First-principles data

- Cs2SeCl4Br2 in I4/mmm, -1.5% biaxial strain in the (001) plane: DFT (r2SCAN) strain normal to the (001) plane 1.517 %
- barium silicide (BaSi2) in P6/mmm, #191: rSCAN calculated band gap 0.0 eV; vs experimental value: BaSi2 (Pnma): band gap 1.24 eV (diffuse reflectance)
- AsCdPSn in I212121, #24: DFT-PBEsol volume 27 Å³ per atom
- CuAu-ordered GaInP2: hybrid DFT (HSE06) calculated band gap 1.8 eV; vs experimental value: GaInP2 (alloy, F-43m): band gap 1.9 eV (295 K)
- wolframite-type InVO4 in P2/c: DFT (r2SCAN) calculated smallest direct gap 1.980 eV
- AuAgIn3Sn intermetallic in Pmm2, #25, external pressure of 4.5 GPa: DFT (r2SCAN) density of states within about 0.2 eV of the Fermi level 0.340 states/eV per atom
- Sc2AlN3 in I4/mmm, +1% biaxial strain in the (001) plane: PBE0 calculated smallest direct gap 2.201 eV
- ScZrSnN in P-6m2: DFT (r2SCAN) density 6.551 g/cm³, mean distance to the nearest neighbour 2.451 Å, lattice constant a 3.287 Å, lattice constant c 14.57 Å, mean distance from the Zr site to its 3 nearest neighbours 2.317 Å